First-principles data

* trirutile zinc tantalate, Ge-for-Zn substitution (Ge(Zn)), on 1 of 4 sublattice sites: PBEsol+U computed width of the largest electronic gap close to EF 1.302 eV, computed HOMO-LUMO gap 1.302 eV [experiment: undoped ZnTa2O6 (Pbcn): band gap = 4.36 eV]
* ordered YSc0.5Al0.5N2 (I-4), neutral Sc on the Y site (Sc(Y)) (site 1 of 2), 40 atoms/cell: DD-r²SCANH computed width of the largest electronic gap close to EF 3.738 eV, computed HOMO-LUMO gap 3.738 eV
* Li2ZnGeSe4 (Pc), Pb substituting for Li (site 1 of 2), 1 in 8: WC computed width of the largest electronic gap close to EF 1.258 eV, computed HOMO-LUMO gap 0.000 eV [experiment: undoped Li2ZnGeSe4 (Pc): band gap = 2.5 eV (powder, diffuse reflectance)]
* Br6 Hg3 Se2 Zr1 (P21/c), Al-for-Hg substitution (Al(Hg)) (site 1 of 2), 16.7% Al-doped: r²SCAN+rVV10 computed width of the largest electronic gap close to EF 1.989 eV, computed HOMO-LUMO gap 0.156 eV
* Ba2 O6 Sr1 Te1 (R-3), Y-for-Ba substitution (Y(Ba)), on 1 of 8 sublattice sites: HSE computed width of the largest electronic gap close to EF 3.624 eV, computed HOMO-LUMO gap 0.000 eV
* ordered In0.4Ga0.4Al0.2N (Cm), Si-for-N substitution (Si(N)) (next to 2 Ga and 2 In), on 1 of 25 sublattice sites: RS-DDH computed width of the largest electronic gap close to EF 1.168 eV, computed HOMO-LUMO gap 1.168 eV, net spin magnetic moment per cell 1 Bohr magnetons, largest single-site spin moment (m_max) 0.210 Bohr magnetons
* ordered GaAs0.5Sb0.5 (P1), In-for-Ga substitution (In(Ga)) (site 8 of 8), on 1 of 16 sublattice sites: HSE computed width of the largest electronic gap close to EF 0.625 eV, computed HOMO-LUMO gap 0.625 eV [experiment: undoped GaAs0.5Sb0.5 (alloy, F-43m): band gap = 0.81 eV]
* BeP2 (beryllium diphosphide) (C2/c), Co-for-P substitution (Co(P)) (site 1 of 5), on 1 of 48 sublattice sites: GW (G₀W₀@r²SCAN) (remark: doubtful: the step to a band edge, which was taken from another method's bands, may not hold here) computed width of the largest electronic gap close to EF 1.064 eV, computed HOMO-LUMO gap 1.064 eV
* SnZrBr6 (R-3): DD-PBE0 computed width of the largest electronic gap close to EF 3.045 eV, computed HOMO-LUMO gap 3.045 eV
* W2S3Te (P3m1): HSEsol computed width of the largest electronic gap close to EF 0.220 eV, computed HOMO-LUMO gap 0.220 eV
* ordered Mg0.4Zn0.6Se0.4Te0.6 (Cm): GGA-PBEsol computed width of the largest electronic gap close to EF 0.663 eV, computed HOMO-LUMO gap 0.663 eV
* Cd2 H2 O3, neutral vacant H site (Va(H)) in a sheet, 28 atoms/cell: HSE computed width of the largest electronic gap close to EF 1.148 eV, computed HOMO-LUMO gap 1.118 eV, net spin magnetic moment per cell 1 Bohr magnetons, largest single-site spin moment (m_max) 0.778 Bohr magnetons
* F6 Li1 Rb1 Si1 (P312), neutral interstitial O atom (O(i)), 27 atoms/cell: DD-r²SCANH computed width of the largest electronic gap close to EF 12.11 eV, computed HOMO-LUMO gap 12.11 eV
* bixbyite In2O3 (Ia-3), Mn substituting for In (site 1 of 2), 1 in 16: RS-DDH (remark: doubtful) computed width of the largest electronic gap close to EF 2.298 eV [experiment: undoped In2O3 (cubic, Ia-3): band gap = 2.8 eV (direct)]
* AgBC4N4 (silver tetracyanoborate) (P-43m), Y-for-Ag substitution (Y(Ag)), on 1 of 4 sublattice sites: DD-r²SCANH computed width of the largest electronic gap close to EF 5.216 eV, computed HOMO-LUMO gap 2.093 eV, net spin magnetic moment per cell 2 Bohr magnetons, largest single-site spin moment (m_max) 0.349 Bohr magnetons
* chalcopyrite copper thiogallate (I-42d): HSE computed width of the largest electronic gap close to EF 2.146 eV, computed HOMO-LUMO gap 2.146 eV [experiment: band gap = 2.43 eV]
* ordered In0.2Al0.8P0.4As0.6 (Cm): GGA-PBEsol computed width of the largest electronic gap close to EF 1.366 eV, computed HOMO-LUMO gap 1.366 eV
* Pt1 S2 Se2 Ti1 (Pm), neutral interstitial Li atom (Li(i)), 24 atoms/cell: r²SCAN+rVV10 computed width of the largest electronic gap close to EF 0.595 eV, computed HOMO-LUMO gap 0.000 eV
* Zn2TiO4 (Fd-3m), Cd substituting for Zn, 1 in 8: DFT-LDA computed width of the largest electronic gap close to EF 3.181 eV, computed HOMO-LUMO gap 3.181 eV [experiment: undoped Zn2TiO4 (cubic inverse spinel, Fd-3m): optical gap = 3.44 eV (direct Tauc plot, phase assigned within multiphase powder, diffuse reflectance Tauc plot)]
* O6 Sc1 Y3 (R-3): LMBJ computed width of the largest electronic gap close to EF 6.168 eV, computed HOMO-LUMO gap 6.168 eV
* Ag1 Ba1 Te3 Y1 (Cmcm): r²SCAN computed width of the largest electronic gap close to EF 1.089 eV, computed HOMO-LUMO gap 1.089 eV
* Se8 Sn1 Ti2 Zr1, neutral vacant Ti site (Va(Ti)) in a sheet, 24 atoms/cell: HSE computed width of the largest electronic gap close to EF 0.861 eV, computed HOMO-LUMO gap 0.861 eV
* Cu2GaAlTe4 (I-42m), neutral Cu-on-Al antisite, 32-atom cell: HSE computed width of the largest electronic gap close to EF 0.835 eV, computed HOMO-LUMO gap 0.000 eV [experiment: Cu2GaAlTe4 (alloy, I-42d): band gap = 1.45 eV (nanostructure)]
* Al1 Ga2 In3 N6 (R3): AM05 computed width of the largest electronic gap close to EF 0.676 eV, computed HOMO-LUMO gap 0.676 eV